Calculated properties

rock-salt NaBr (Fm-3m); RPBE; average volume per atom: 29.8 Å³ per atom [measured: volume 26.64 Å³/atom (diffraction)]
Au2BiAsO8 (C2), uniaxially strained by +1% along [100]; GGA-PBE; CBM effective mass: 1.53 m_0
SiGe (Cm); optB88-vdW; average volume per atom: 21.9 Å³ per atom
CV2 (P-3m1), ε_biax = +2.25% in the (0001) plane; GGA-PBEsol; lowest zone-centre optic mode frequency (negative when imaginary): 213.6 cm⁻¹
Ni2In3 (P-3m1), at 9 GPa; PET-OMat-S (machine-learned potential); average volume per atom: 16.8 Å³ per atom [measured: Ni2In3 (P-3m1) at ambient pressure: volume 17.65 Å³/atom (diffraction)]
tetragonal ZrAl3, ε_biax = +1.5% in the (001) plane; TPSS; density of states within about 0.2 eV of the Fermi energy: 0.284 states/eV per atom
HfPt2S6 (C2/m); PBE+D3(BJ); hole conductivity effective mass (directional harmonic mean): 1.104 m_0
Li6In5Al (P3m1); SevenNet-0 (machine-learned potential) (remark: without LO-TO splitting); ω_max(Γ): 274 cm⁻¹
ZrTiO4 (Cmmm), shear strain of +2.25% between the [100] and [001] directions; GGA-PBE; calculated band-gap energy: 2.09 eV [measured: unstrained ZrTiO4 (alloy, Pbcn): band gap 3.65 eV (diffuse reflectance at room temperature)]
cubic Laves phase LuAl2 (Fd-3m); PET-OMAD-S (machine-learned potential) (remark: without LO-TO splitting); ω_max(Γ): 418 cm⁻¹
bcc In; MACE-MPA-0 (machine-learned potential); average volume per atom: 27.5 Å³ per atom [measured: In (I4/mmm): volume 26.02 Å³/atom (diffraction)]
NbTiMo2Si8 (Pm); PET-OMAD-S (machine-learned potential); formation energy per atom: -0.45 eV per atom
Pb2NbTiO6 (P4/mmm); GGA-PBE; formation energy per atom: -2.15 eV per atom
TiPdPt2Si3Ge (Pm), uniaxially strained by -2.25% along [001]; GGA-PBEsol; density of states within about 0.2 eV of the Fermi energy: 0.526 states/eV per atom; total energy per atom referenced to zero strain: 3.326 meV/atom; σ (uniaxial, tension positive): -2.979 GPa
alpha-quartz GeO2 (P3_221); PET-OMat-S (machine-learned potential); lowest zone-centre optic mode frequency (negative when imaginary): 115.5 cm⁻¹
K2BrI (P4/mmm); GGA-PBEsol; bulk modulus: 13 GPa
BiFeO3 (R3c), ε_biax = -1% in the (0001) plane; GGA-PBEsol (remark: not the ground state); lattice parameter a: 5.399 Å; c: 13.52 Å; ρ: 9.135 g/cm³; mean nearest-neighbour distance: 2.018 Å; shortest center-to-vertex distance in the Fe coordination polyhedron: 1.932 Å; longest center-to-vertex distance in the Fe coordination polyhedron: 1.971 Å [measured: unstrained BiFeO3 (R3c): density 8.38 g/cm³ (bulk); unstrained BiFeO3 (rhombohedral perovskite, R3c): a = 5.581, c = 13.876 Å (powder, calcined at 800 C, multiphase sample, XRD Rietveld)]
VTiSi2 (Pmmm), using the HfTiSi2 cell parameters; GGA-PBE; mean nearest-neighbour distance: 2.698 Å; mean distance d_avg of the 12 nearest atoms from the V site: 2.848 Å
Al6As5Sb (P3m1), ε_biax = +1% in the (0001) plane; GGA-PBE; average volume per atom: 25.0 Å³ per atom
AgCuAl6 (P4/mmm); EAM (force field); elastic stiffness c44: 43.40 GPa
TiNiGe2Si2 (C2); GGA-PBEsol; formation energy per atom: -0.19 eV per atom
Ga4P2AsSb (R3m); GGA-PBE; G_VRH: 37.74 GPa; Hill Young's modulus EH: 93.79 GPa; elastic stiffness c11: 114.3 GPa; elastic stiffness c12: 38.06 GPa; elastic stiffness c13: 28.10 GPa; elastic stiffness c33: 129.4 GPa
Ge3Sn (R3m); GGA-PBE; average volume per atom: 27.0 Å³ per atom
wurtzite InN (P6_3mc); HSE; calculated min. direct gap: 0.709 eV [measured: band gap 0.7 eV (wurtzite, 298 K, approximate)]
RuNi3Si2 (P-3m1); GGA-PBE; ρ: 7.984 g/cm³; mean nearest-neighbour distance: 2.373 Å; lattice parameter a: 3.930 Å; c: 5.182 Å; mean distance d_avg of the 14 nearest atoms from the Ru site: 2.633 Å
MgCdZnO3 (P3m1), ε_biax = -2% in the (0001) plane; HSE06@PBE; calculated band-gap energy: 2.75 eV
Ge2NPO (Cc); HSE06@PBE; calculated band-gap energy: 3.32 eV
NaCl-type SrO; rigid-ion Morse (force field) (remark: without LO-TO splitting); ω_max(Γ): 298 cm⁻¹ [measured: highest zone-centre phonon 227 cm⁻¹ (infrared dielectric response)]
KNa2Fe2F7 (I4/mmm); PBE+U; magnetization M: 0.00 μB/atom
TiWAl6 (P4/mmm), ε_biax = -0.8% in the (001) plane; GGA-PBE (remark: without LO-TO splitting); ω_max(Γ): 375 cm⁻¹
PbZrO3 (Amm2), ε_biax = +1.6% in the (001) plane, all other strains zero; r²SCAN; calculated min. direct gap: 3.348 eV
Sn (P4_32_12); GGA-PBE (remark: doubtful: it includes the strain energy of another functional's geometry); ΔE vs. the cubic diamond phase: 88.66 meV/atom